{"compound": "PbZrO3", "space_group": "Amm2", "system": "-0.8% biaxial strain in the (010) plane", "method": "r2SCAN", "electron band mass [m0]": 0.35}
{"compound": "chromium vanadium oxide (CrVO4)", "space_group": "Cmmm", "system": "-3% uniaxial deformation along [001]", "method": "PBE", "electronic DOS in a window of about ±0.2 eV centered on the Fermi energy [states/eV per atom]": 0.380, "near-EF spin polarization [%]": 90.00, "largest single-site spin moment (m_max) [μ_B]": 2.279, "strain energy [meV atom⁻¹]": 10.59, "σ_uniaxial (tensile > 0) [GPa]": -11.24, "measured": "unstrained CrVO4 (Cmcm): ordered moment = 2.1 μB (powder, for Cr, 4.2 K, low-resolution neutron diffraction)"}
{"compound": "SrGa2O4", "space_group": "Cc", "method": "PBE", "computed electronic band gap [eV]": 2.98, "measured": "SrGa2O4 (phase not stated): optical gap = 4.7 eV (optical absorption)"}
{"compound": "barium silicide (BaSi)", "space_group": "Cmcm", "system": "-3% (001) biaxial strain", "method": "SevenNet-0 (machine-learned potential)", "V/N [Å³ per atom]": 30.9, "measured": "unstrained BaSi (Cmcm): volume = 30.97 Å³/atom (diffraction)"}
{"compound": "hafnium titanium vanadium oxide (HfTi2VO8)", "space_group": "P2", "method": "MACE-MPA-0 (machine-learned potential)", "lowest zone-center optical phonon frequency (negative if imaginary) [cm-1]": -118.4}
{"compound": "WNbIrPt", "space_group": "Pmm2", "method": "PW91", "electronic DOS in a window of about ±0.2 eV centered on the Fermi energy [states/eV per atom]": 0.698, "mean Fermi speed [10⁵ m/s]": 4.392}
{"compound": "TiVCo2Si2", "space_group": "Pmn21", "system": "-0.75% biaxial strain in the (001) plane", "method": "LDA", "electronic DOS in a window of about ±0.4 eV centered on the Fermi energy [states/eV per atom]": 0.818}
{"compound": "indium gallium nitride (InGaN2)", "space_group": "P3m1", "system": "at a pressure of 8 GPa", "method": "GW (G0W0 from PBE)", "computed electronic band gap [eV]": 1.05, "measured": "In0.5Ga0.5N (alloy, wurtzite, P63mc): band gap = 1.75 eV (film, 295 K, optical absorption)"}
{"compound": "iridium platinum nickel silicide (IrPt2NiSi2)", "space_group": "R-3m", "system": "at a pressure of 4 GPa", "method": "PET-MAD-S 1.6 (machine-learned potential)", "V/N [Å³ per atom]": 14.5}
{"compound": "hafnium vanadium nitride (HfVN2)", "space_group": "P-6m2", "method": "PBEsol", "electronic DOS in a window of about ±0.2 eV centered on the Fermi energy [states/eV per atom]": 0.462, "mean Fermi speed [10⁵ m/s]": 3.187}
{"compound": "tantalum niobium nitride (TaNb5N6)", "space_group": "Pmm2", "system": "-0.5% (100) biaxial strain", "method": "PET-OMat-S (machine-learned potential)", "V/N [Å³ per atom]": 11.0}
{"compound": "barium strontium oxide (BaSrO2)", "space_group": "R-3m", "method": "AM05", "V/N [Å³ per atom]": 19.1}